DFT results

Crystal & Space group & Functional & Lattice constant a [Å] & Lattice constant c [Å] & experiment \\
\hline
hexagonal Cs$_2$W$_3$O$_{12}$Te & P6$_3$ & r²SCAN0 & 7.290 & 12.524 & a = 7.328, c = 12.408 Å (296 K, diffraction) \\